Simulation summary

(100)-oriented orthorhombic Fe₂P surface (space group Pnma), film thickness 11.0 Å
functional: r2SCAN
theoretical band gap: 0.0 eV
measured: bulk Fe2P (P-62m): band gap = 0 eV (metallic, no gap)

Hf₂CoNi₆, (001)-oriented slab, roughly 12 angstroms thick, using the ordered phase's crystallographic axes, outermost nickel atoms replaced by palladium
functional: HSE06
theoretical band gap: 0.0 eV

(112̄0)-oriented trigonal RbCrVCl₆ surface (space group P312), film thickness 12.4 Å
functional: HSE12s
remark: doubtful: the result may owe much to the strain of another method's geometry
theoretical band gap: 0.9 eV

In3Ga3P4Sb2 (space group Cm)
functional: PBEsol
theoretical band gap: 0.0 eV

(010)-oriented orthorhombic ScCoP surface (space group Pnma), film thickness 7.4 Å
functional: PBEsol
theoretical band gap: 0.0 eV

(100)-oriented tetragonal Na₂MgSnSe₄ surface (space group I4̄), film thickness 6.9 Å
functional: HISS
theoretical band gap: 3.1 eV

monoclinic PtPd₃Se₈ (space group C2/m), two-dimensional structure, 1L
functional: HSE06+D3(BJ)
theoretical band gap: 1.1 eV

tetragonal CsK₂AsO₄ (space group I4̄2m)
functional: HSE03
theoretical band gap: 5.0 eV